{"compound": "Na2Mo3Te3O16", "space_group": "C2", "method": "HSE06", "calculated E_gap [eV]": 3.57, "lab value": "band gap = 2.95 eV"}
{"compound": "Mo2IrB2", "space_group": "Pnnm, no. 58", "method": "PBEsol", "calculated E_gap [eV]": 0.00}
{"compound": "Sr8Hf7TiN16", "space_group": "C2/m, no. 12", "method": "r2SCANh", "calculated E_gap [eV]": 1.10}
{"compound": "Ba7ZnW8O32", "space_group": "P1, no. 1", "system": "no spin", "method": "B3LYP", "calculated E_gap [eV]": 5.89}
{"compound": "RbSrBO3", "space_group": "P63/mmc", "method": "HSE06", "calculated E_gap [eV]": 4.84}
{"compound": "TeSO5", "space_group": "P-1", "method": "HSE06", "calculated E_gap [eV]": 4.86}
{"compound": "GaO", "space_group": "Imm2, no. 44", "method": "HSE06", "calculated E_gap [eV]": 2.94}
{"compound": "Cs3Hg4", "space_group": "C2/m, no. 12", "method": "r2SCAN+rVV10", "calculated E_gap [eV]": 0.00}
{"compound": "CoSbSe", "space_group": "P2_13, no. 198", "method": "r2SCAN+rVV10", "calculated E_gap [eV]": 0.70}
{"compound": "LiSrB3S6", "space_group": "Cc, no. 9", "method": "r2SCAN+rVV10", "calculated E_gap [eV]": 3.17}
{"compound": "Rh3Ge4", "space_group": "Pnma", "method": "r2SCAN", "calculated E_gap [eV]": 0.00}
{"compound": "CrGa15Bi8P8", "space_group": "C2, no. 5", "method": "HSE06", "calculated E_gap [eV]": 0.00}
{"compound": "Ge4Se9", "space_group": "Pca2_1, no. 29", "method": "HSE06+D3", "calculated E_gap [eV]": 2.22}
{"compound": "CaMg17Zn18Se18S18", "space_group": "P3m1", "method": "r2SCANh", "calculated E_gap [eV]": 3.17}
{"compound": "HfZr7V16O56", "space_group": "R-3", "method": "r2SCAN", "calculated E_gap [eV]": 2.99}
{"compound": "ordered Cd0.8Zn0.2Se", "space_group": "R3m, no. 160", "method": "HSE06", "calculated E_gap [eV]": 1.57}
{"compound": "ZrSnO4", "space_group": "Cmmm", "system": "start: r²SCAN", "method": "GW (G0W0 from r2SCAN)", "calculated E_gap [eV]": 4.35}
{"compound": "Bi3InSe6", "space_group": "R3m, no. 160", "method": "HSE06+D3", "calculated E_gap [eV]": 0.77, "lab value": "Bi1.5In0.5Se3 (alloy, R-3m): band gap = 0.6 eV (film, optical)"}
{"compound": "SrGaSiH", "space_group": "P3m1, no. 156", "method": "an optimally tuned hybrid with spin-orbit coupling", "calculated E_gap [eV]": 0.82}
{"compound": "Ba2ZnGe2S7", "space_group": "P-42_1m, no. 113", "method": "r2SCAN+rVV10", "calculated E_gap [eV]": 2.18}
{"compound": "ordered Mg0.25Zn0.75Se", "space_group": "P-43m, no. 215", "method": "DD-RSH-CAM with spin-orbit coupling", "calculated E_gap [eV]": 3.21}
{"compound": "FeRh6In3", "space_group": "P2_1/m, no. 11", "method": "r2SCAN", "calculated E_gap [eV]": 0.00}
{"compound": "AuAlTeS", "space_group": "Cc, no. 9", "method": "r2SCAN+rVV10", "calculated E_gap [eV]": 1.87}
{"compound": "Zr2CoSi2", "space_group": "C2/m", "method": "r2SCAN+rVV10", "calculated E_gap [eV]": 0.00}
{"compound": "BaPb3O4", "space_group": "P-62c, no. 190", "method": "HSE06", "calculated E_gap [eV]": 2.91}
{"compound": "Hg2CdTe3", "space_group": "Cc, no. 9", "method": "r2SCAN+rVV10", "calculated E_gap [eV]": 0.00}
{"compound": "Ga8Te12S3", "space_group": "C2/c, no. 15", "method": "HSE06", "calculated E_gap [eV]": 1.21}
{"compound": "Sc5C2Br9", "space_group": "P-1, no. 2", "method": "HSE06", "calculated E_gap [eV]": 1.95}
{"compound": "Ca2Hg", "space_group": "Pnma, no. 62", "method": "HSE06", "calculated E_gap [eV]": 0.00}
{"compound": "NaB3H8", "space_group": "Pmmn, no. 59", "method": "HSE06", "calculated E_gap [eV]": 6.12}
{"compound": "CsSn2Br5", "space_group": "I4/mcm, no. 140", "method": "HSE06", "calculated E_gap [eV]": 3.09, "lab value": "optical gap = 3.3 eV (powder, diffuse reflectance)"}
{"compound": "Bi4Nb2O11", "space_group": "P-1, no. 2", "method": "HSE06", "calculated E_gap [eV]": 3.49}